Computed values

Crystal  Space group  Case  Functional  Remark  Result  lab value
GaP  P-6m2, No. 187  -  WC  -  density of electronic states g(E) within roughly 0.2 eV on either side of the Fermi level 0.403 states/eV per atom  -
La<sub>2</sub>LuAlO<sub>6</sub>  C2/m, No. 12  uniaxial strain ∥ [001]: +1.6%  DFT-r2SCAN  -  cell volume per atom 12.8 Å3/atom  -
ilmenite TiFeO3  R-3  -  HSEsol  -  largest atomic spin magnetic moment 3.669 μB  ordered moment = 4 μB (ilmenite, for Fe)
Ag<sub>3</sub>Cu<sub>9</sub>Sn<sub>4</sub>  Pm, No. 6  uniaxial strain ∥ [001]: +1.5%  RPBE  -  cell volume per atom 16.7 Å3/atom  -
ordered NbAs<sub>0.5</sub>P<sub>0.5</sub>  Imm2, No. 44  uniaxial strain ∥ [001]: -0.75%  DFT-PBE  -  cell volume per atom 17.0 Å3/atom  -
Ge5Si3  P3m1  -  DFT-r2SCAN  -  cell volume per atom 21.7 Å3/atom  -
bcc Fe  Im-3m  -  EAM (force field)  -  G<sub>Hill</sub> 80.37 GPa; Hill-averaged Young's modulus 207.7 GPa; elastic stiffness coefficient c<sub>11</sub> 227.7 GPa; elastic stiffness coefficient c<sub>12</sub> 135.7 GPa; elastic stiffness coefficient c<sub>44</sub> 116.8 GPa; Poisson's ratio (Hill) 0.292  shear modulus = 82 GPa (α, 293 K), Young's modulus = 211 GPa (ferrite (bcc), 293 K, dynamic technique), C11 = 241 GPa (α, 298 K), C12 = 140 GPa (α, 298 K), C44 = 117.8 GPa (single crystal, 300 K), Poisson's ratio = 0.28 (α, 293 K)
cubic GeTe  Fm-3m, No. 225  -  HSE06@PBE  -  calculated lowest direct bandgap 0.351 eV  -
ordered Ga<sub>0.5</sub>Al<sub>0.5</sub>N  P3m1, No. 156  -  MS2  -  harmonic average of the effective mass of holes over crystal directions 0.596 m0  -
TaTe<sub>2</sub>  -  ultrathin sheet  DFT-PBEsol  -  work function 4.48 eV  -
orthorhombic perovskite MgTiO3  Pnma  -  rigid-ion Morse (force field)  -  cell volume per atom 10.1 Å3/atom  MgTiO3 (R-3): volume = 10.25 Å³/atom (diffraction)
VPtSe₄  P-3m1  -  DFT (LDA)  -  net magnetic moment μ 0.20 Bohr magnetons per atom  -
AlGa₂InS₆  R3  -  PET-OMat-S (machine-learned potential)  -  cell volume per atom 19.5 Å3/atom  -
BaS2  I4/mmm  -  PBE+D3  without LO-TO splitting  highest phonon wavenumber at q = 0 (without LO–TO splitting) 476 cm-1  BaS2 (C2/c): highest zone-centre phonon = 474 cm⁻¹ (nanostructure, Raman)
PbZnSiS4  R3m  -  DFT-PBEsol  -  density of electronic states g(E) within roughly 0.2 eV on either side of the Fermi level 0.258 states/eV per atom  -
BaCdPF  P4/nmm, No. 129  -  DFT-PBE  -  cell volume per atom 23.0 Å3/atom  -
Ba<sub>4</sub>Bi<sub>3</sub>  I-43d, No. 220  +1.5% biaxial strain parallel to (111)  DFT-PBEsol  -  cell volume per atom 41.8 Å3/atom  unstrained Ba4Bi3 (I-43d): volume = 41.94 Å³/atom (diffraction)
AlN  Fm-3m, No. 225  -  PET-OMat-S+D3(BJ) (machine-learned potential)  -  ΔE relative to the WZ phase 106.1 meV/atom  -
Pb2ZrTiO6  Amm2  +1.5% biaxial strain in the (001) plane  DFT-PBEsol  -  energy difference ΔE with respect to the unstrained lattice 4.893 meV/atom; average of the two in-plane principal stresses (tension taken as positive) 4.027 GPa  -
Cd<sub>3</sub>Hg<sub>3</sub>Se<sub>2</sub>Te<sub>4</sub>  P3m1, No. 156  -  DFT-PBEsol  -  formation energy from the elements -0.30 eV per atom  -
Cd5SeTe4  I-4  -  DFT-r2SCAN  -  calculated band gap E<sub>g</sub> 1.21 eV  Cd5SeTe4 (alloy, F-43m): band gap = 1.43 eV (photoluminescence)
BCT-ZnO  -  -  PBE+D3(BJ)  -  cell volume per atom 12.8 Å3/atom  ZnO (P63mc): volume = 11.80 Å³/atom (diffraction)
Li4NH  I41/a  -  DFT-PBEsol  -  cell volume per atom 9.5 Å3/atom  volume = 9.79 Å³/atom (293 K, diffraction)
α-MgCl<sub>2</sub>  -  +1.2% biaxial strain parallel to (0001)  GW (G0W0@PBE)  -  calculated band gap E<sub>g</sub> 7.96 eV  unstrained MgCl2 (R-3m): band gap = 9.2 eV
w-BN  -  -0.8% biaxial strain parallel to (10-10)  non-SCC DFTB (tight binding)  -  energy difference ΔE with respect to the unstrained lattice 1.896 meV/atom; average of the two in-plane principal stresses (tension taken as positive) -6.096 GPa  -
ordered CdSe<sub>0.5</sub>Te<sub>0.5</sub>  R3m, No. 160  -  DFT-PBEsol  -  cell volume per atom 31.2 Å3/atom  -
MgCdZn<sub>2</sub>S<sub>4</sub>  Pm, No. 6  -  HSE06@PBE  -  calculated band gap E<sub>g</sub> 2.93 eV  -
Mg<sub>4</sub>HfTiS<sub>8</sub>  P222<sub>1</sub>, No. 17  -  DFT-r2SCAN  -  electron effective mass m* 1.31 m0  -
Ta<sub>3</sub>Ti<sub>2</sub>C<sub>5</sub>  C2/m, No. 12  uniaxial strain ∥ [010]: +1.5%  LDA (VWN)  -  density of electronic states g(E) within roughly 0.2 eV on either side of the Fermi level 0.310 states/eV per atom  -
MnFe2Ni9  P4/mmm  -  DFT-PBE  -  net magnetic moment μ 1.19 Bohr magnetons per atom  -
Ge<sub>3</sub>ZrHf<sub>2</sub>O<sub>9</sub>  P4/mmm, No. 123  -  PBE0@PBE  -  calculated lowest direct bandgap 3.657 eV  -
Fe<sub>2</sub>PCl  -  ultrathin sheet  DFT-PBE  -  net magnetic moment μ 1.29 Bohr magnetons per atom  -